crystal & space group & case & expt. & theory & remark & cell volume per atom [Å³ per atom] \\
\hline
ordered TiS$_{1.25}$Se$_{0.75}$ & P3m1 & - & - & GFN1-xTB (tight binding) & doubtful: it relaxed to a cell whose proportions differ from the given one's by over 8% & 17.8 \\
Sr$_{2}$AlTaO$_{6}$ & P4/mmm & -2% (001) biaxial strain & - & PET-MAD-S 1.6 (machine-learned potential) & - & 11.7 \\
B4N3P & Cm & - & - & r2SCAN meta-GGA & - & 7.3 \\
ordered WGe$_{0.6}$Si$_{1.4}$ & Fmm2 & ε_[100] = +2%, uniaxial & - & DFT (PBE) & - & 14.4 \\
OsBC & P-6m2 & - & - & PET-OMat-S (machine-learned potential) & - & 9.5 \\
CdHgSTe & P2 & +1.5% (100) biaxial strain & - & DFT (PBE) & - & 28.8 \\
NaLiNb$_{2}$O$_{6}$ & R3 & -1% (10-10) biaxial strain & - & DFT (PBE) & - & 11.6 \\
LaYAl2O6 & P4/mmm & - & - & r2SCAN meta-GGA & - & 10.4 \\
GaSb & - & - & - & r2SCAN meta-GGA & - & 28.8 \\
As$_{2}$AlB$_{3}$N$_{6}$ & P3m1 & - & - & DFT-LDA & - & 10.5 \\
SrAgAs & P63/mmc & - & volume = 24.55 Å³/atom (diffraction) & PBE+D3(BJ) & - & 24.2 \\
Ni & - & - & volume = 10.94 Å³/atom (293 K, diffraction) & DFT (PBE) & - & 10.9 \\
GeHf$_{5}$N$_{8}$ & I-4 & - & - & DFT-LDA & - & 12.4 \\
BaSnP2O8 & C2/m & - & volume = 14.13 Å³/atom (293 K, diffraction) & MACE-MPA-0 (machine-learned potential) & - & 14.9 \\
Mg$_{3}$MnZn$_{2}$O$_{6}$ & P3m1 & P3m1 atomic arrangement with 0% mixed pairs & - & rigid-ion Morse (force field) & - & 12.2 \\
AgPdAl2 & Fm-3m & - & - & PET-OMAD-S (machine-learned potential) & - & 14.9 \\
KCaBr2I & Pmma & - & - & AM05 & - & 38.5 \\
NbN & Fm-3m & - & volume = 10.47 Å³/atom (diffraction) & r2SCAN meta-GGA & - & 11.0 \\
VPtTe$_{4}$ & P2/m & ε_[100] = -1.6%, uniaxial & - & PBE+D3(BJ) & - & 24.4 \\
Sc$_{5}$InN$_{6}$ & Cmmm & - & - & DFT (PBE) & - & 11.8 \\
Y$_{3}$InN$_{4}$ & R-3m & - & - & vdW-DF-cx & - & 14.1 \\
Na4Br3Cl & Pm-3m & - & - & MACE-MPA-0 (machine-learned potential) & - & 26.6 \\
Nb3Mo3Co7 & R3m & +1% uniaxial strain along [0001] & - & MACE-MPA-0 (machine-learned potential) & - & 13.2 \\
half-Heusler ScPtSb & F-43m & - & - & DFT (PBEsol) & - & 20.9 \\
Ga$_{2}$AlInAs$_{3}$Sb & Pmm2 & - & - & MACE-MPA-0 (machine-learned potential) & - & 26.3 \\
argutite (GeO$_{2}$) & - & - & volume = 9.20 Å³/atom (diffraction) & DFT (PBE) & - & 9.8 \\
Ti & Im-3m & - & volume = 17.68 Å³/atom (298 K, diffraction) & DFT (PBEsol) & - & 16.4 \\
WZ InP & - & ε_[0001] = +1%, uniaxial & unstrained InP (F-43m): volume = 25.03 Å³/atom (diffraction) & r2SCAN meta-GGA & - & 25.9 \\
Ba2AgSi3 & Fddd & -1.2% uniaxial strain along [001] & unstrained Ba2AgSi3 (Fddd): volume = 26.30 Å³/atom (diffraction) & PET-OMat-S+D3(BJ) (machine-learned potential) & - & 25.7 \\
MgCdSe2 & R-3m & - & - & vdW-DF-cx & - & 21.9 \\
MgGeSb$_{2}$ & Pna2$_{1}$ & -1% (001) biaxial strain & - & PET-OMat-S+D3(BJ) (machine-learned potential) & - & 30.8 \\
rock-salt YBi & Fm-3m & - & - & DFT-LDA & - & 29.2 \\